Be2La2O5 (C2/c), Se_{O} defect (site 3 of 4), 1 out of 20
functional: PBEsol
calculated width of the largest electronic gap close to EF: 3.174 eV
calculated energy gap between occupied and unoccupied states: 3.174 eV

chalcopyrite AgAlS2 (I-42d), Ru substituting for Ag, 1 in 10
functional: HSE06
calculated width of the largest electronic gap close to EF: 2.065 eV
calculated energy gap between occupied and unoccupied states: 2.065 eV
net μ_spin per cell: 3 μ_B
maximum local spin moment: 2.214 μ_B
experiment: undoped AgAlS2 (I-42d): band gap = 3.19 eV (single crystal, 300 K, thermoreflectance)

GeGa4Se7 (Pc), Sb substituting for Se (site 2 of 7), 1 in 28
functional: HSE06+SOC
calculated width of the largest electronic gap close to EF: 1.261 eV
calculated energy gap between occupied and unoccupied states: 0.841 eV
net μ_spin per cell: 0.961 μ_B
maximum local spin moment: 0.386 μ_B
maximum absolute site-resolved orbital moment m_orb: 0.004 μ_B

MgTe (F-43m), Ge substituting for Mg, 1 in 27
functional: AM05
calculated width of the largest electronic gap close to EF: 1.494 eV
calculated energy gap between occupied and unoccupied states: 1.494 eV
experiment: undoped MgTe (F-43m): band gap = 3.6 eV

BaMnO8S2 (R-3), Cl_{O} defect (3-fold site), 1 out of 32
functional: DSH
remark: doubtful
calculated width of the largest electronic gap close to EF: 4.263 eV

CrF5Rb2 (P4/mmm), S_{F} defect (2-fold site), 1 out of 20
functional: HSE06
calculated width of the largest electronic gap close to EF: 2.389 eV
calculated energy gap between occupied and unoccupied states: 1.960 eV
net μ_spin per cell: 1 μ_B
maximum local spin moment: 2.548 μ_B

Ba2H6Os (Fm-3m)
functional: HSE06
calculated width of the largest electronic gap close to EF: 3.132 eV
calculated energy gap between occupied and unoccupied states: 3.132 eV

B2BaO6V (R-3), Ge_{B} defect, 1 out of 8
functional: TM
calculated width of the largest electronic gap close to EF: 1.406 eV
calculated energy gap between occupied and unoccupied states: 0.000 eV

Na2SiTeO6 (R3), neutral Si-on-Te antisite, 40-atom cell
functional: r²SCAN+D3(BJ)
remark: doubtful
calculated width of the largest electronic gap close to EF: 2.439 eV

Hg2S3Se3Zn4 (P3m1)
functional: HSE06
calculated width of the largest electronic gap close to EF: 1.502 eV
calculated energy gap between occupied and unoccupied states: 1.502 eV

F8Ge2Sn, neutral v_{F} defect (site 1 of 3) in a sheet, 33-atom simulation cell
functional: HISS
remark: doubtful
calculated width of the largest electronic gap close to EF: 2.356 eV

BiLi2O6Ta (R3), Mo_{Ta} defect, 1 out of 7
functional: HSE06
calculated width of the largest electronic gap close to EF: 2.667 eV
calculated energy gap between occupied and unoccupied states: 0.000 eV

K2O6SnTe (R3), neutral Te_{i} defect, 30-atom simulation cell
functional: r²SCANh
calculated width of the largest electronic gap close to EF: 2.614 eV
calculated energy gap between occupied and unoccupied states: 1.511 eV

As2Ga2InP (Cm)
functional: HSE06
calculated width of the largest electronic gap close to EF: 1.165 eV
calculated energy gap between occupied and unoccupied states: 1.165 eV

NaTaO3 (Cmcm), neutral O vacancy (site 3 of 3), 40-atom cell
functional: r2SCAN
remark: doubtful: the moment doesn't fit the electron count, so bands are partly filled on this k-mesh
calculated width of the largest electronic gap close to EF: 2.570 eV
calculated energy gap between occupied and unoccupied states: 0.000 eV
experiment: undoped NaTaO3 (perovskite, Pnma): band gap = 4.0 eV (powder, solid-state synthesis at 850 °C)

S2SeTeZn4 (P3m1)
functional: HSE06
calculated width of the largest electronic gap close to EF: 1.342 eV
calculated energy gap between occupied and unoccupied states: 1.342 eV